Calculated properties

When CaAuBi (space group P63mc) (-1.5% biaxial strain in the (0001) plane) is calculated with optB86b-vdW, the volume is 26 Å³/atom. As measured, unstrained CaAuBi (F-43m) has a volume of 26.80 Å³/atom (diffraction).

When MoAu3 (space group Pmmn) is calculated with DFT-PBEsol, the volume is 17 Å³/atom.